Computed values

| compound | symmetry | system | functional | remark | result | experimental value |
|---|---|---|---|---|---|---|
| LaYBiSc3O9 | Cm | - | DD-r²SCANH | - | calculated bandgap energy 4.88 eV | - |
| Sn2PtSe6 | R-3 | sheet, 1 layer | HSEsol | doubtful | harmonic average of the effective mass of holes over crystal directions 0.630 m₀ | - |
| NaCl-type PuP | - | - | PBEsol+SOC | - | mean density of states in a window of roughly ±0.4 eV centred on E_F 2.468 states/eV per atom; largest local magnetic moment (spin contribution) 4.344 μ_B; maximum absolute local orbital moment 2.880 μ_B | ordered moment = 0.71 μB (for Pu) |
| CrSiTe3 | R-3, #148 | - | r²SCAN+D3(BJ) | - | magnetic moment 0.60 μB/atom | saturation moment per atom = 0.6 μB (layered van der Waals honeycomb, single crystal, 2 K, isothermal magnetization) |
| cobalt palladium phosphide (CoPdP) | P4/nmm, #129 | - | TM | doubtful: it includes the strain energy of another functional's geometry | enthalpy of formation -0.64 eV/atom | - |
| BaAuCu intermetallic | P-6m2, #187 | Zn incorporated on the Au sublattice, substitution level 1/8 | SG4 | doubtful: it includes the strain energy of another functional's geometry | substitution energy E_sub 0.87 eV | - |
| TiFeBiSrO6 | R3, #146 | N incorporated on the O sublattice (next to 1 Fe and 1 Ti), substitution level 1/24 | DD-r²SCANH | not the ground state | calculated maximum gap around the Fermi energy 1.586 eV; calculated highest occupied to lowest unoccupied eigenvalue gap 1.586 eV; total spin magnetic moment of the cell 19 μ_B; largest local magnetic moment (spin contribution) 4.128 μ_B | - |
| Sr2Ag2In intermetallic | C2/c, #15 | (010) slab, 6.1 Å slab | LDA | doubtful | mean density of states in a window of roughly ±0.2 eV centred on E_F 0.518 states/eV per atom | - |
| ZrNiSi | P4/nmm | (001) surface, 6.3 Å film | TM | - | mean density of states in a window of roughly ±0.2 eV centred on E_F 0.499 states/eV per atom | - |
| Rh3Co7 intermetallic | Amm2, #38 | (010) slab, 12.8 Å slab | r2SCAN | - | mean density of states in a window of roughly ±0.2 eV centred on E_F 0.789 states/eV per atom; spin polarization ratio near the Fermi energy -60.66 %; largest local magnetic moment (spin contribution) 2.180 μ_B | - |
| Ir3Rh2 intermetallic | I4/mmm, #139 | neutral Ir-site vacancy (next to 4 Ir and 8 Rh), 25-atom supercell, Rh-rich conditions | PBEsol | - | ΔE_f 1.79 eV | - |
| LT-PtTiGe | - | Ir incorporated on the Ge sublattice, substitution level 1/8 | r²SCAN+rVV10 | doubtful | total spin magnetic moment of the cell 1 μ_B; largest local magnetic moment (spin contribution) 0.560 μ_B | - |
| rhombohedral perovskite GaLaO3 | - | - | HSEsol | - | calculated maximum gap around the Fermi energy 5.383 eV; calculated highest occupied to lowest unoccupied eigenvalue gap 5.383 eV | GaLaO3 (orthorhombic perovskite, Pnma): band gap = 4.4 eV |
| titanium iron nitride (Ti5FeN6) | C2/m, #12 | - | MACE-MPA-0 (machine-learned potential) | not the ground state | bulk modulus B 195 GPa | - |
| TlSrO2Br | P21/m, #11 | (010) slab, 8.7 Å slab | LAK | doubtful: it includes the strain energy of another functional's geometry | surface energy per unit area 0.44 J/m^2 | - |
| La2YGaN | P4/mmm | neutral Y interstitial, 30-atom cell | HSE06 | - | mean density of states in a window of roughly ±0.4 eV centred on E_F 0.409 states/eV per atom | - |
| tin selenide (SnSe2) | R-3m, #166 | sheet, 1 monolayer | rVV10 | - | EA 5.49 eV | SnSe2 (P-3m1): electron affinity = 5.18 eV (n-type) |
| TiMo2Al8 | Cm | Cr substituting for Mo (next to 12 Al), 1 in 10 | r²SCAN+rVV10 | doubtful: it includes the strain energy of another functional's geometry | substitution energy E_sub 1.19 eV | - |
| WSTe | R3m, #160 | sheet, 2-layer | HISS | - | electron effective mass m* 0.51 m₀ | - |
| vanadium tungsten silicide (VW4Si3) | I4/mcm, #140 | - | MACE-MPA-0 (machine-learned potential) | - | elastic tensor component C44 91.51 GPa; polycrystalline Poisson's ratio ν (Hill average) 0.338; polycrystalline longitudinal elastic wave velocity v_l 5.819 km s⁻¹; shear sound speed (polycrystalline) 2.881 km s⁻¹; Debye temperature (elastic) 399.2 K | - |
| TaRh2 intermetallic | Cmcm, #63 | (001) slab, 5.8 Å slab | PBEsol | - | surface energy per unit area 2.86 J/m^2 | - |
| cobalt hafnium silicide (Co2HfSi2) | I4/mmm, #139 | - | LDA | - | mean density of states in a window of roughly ±0.4 eV centred on E_F 0.567 states/eV per atom | - |
| Zr2N2Se | P63/mmc, #194 | (10-11) slab, 6.1 Å slab | HISS | - | EA 4.73 eV | - |
| zirconium iron silicide (ZrFe10Si2) | C2/m, #12 | - | PBEsol | - | lattice parameter a 9.362 Å; unit-cell edge length b 8.045 Å; lattice parameter c 4.618 Å | - |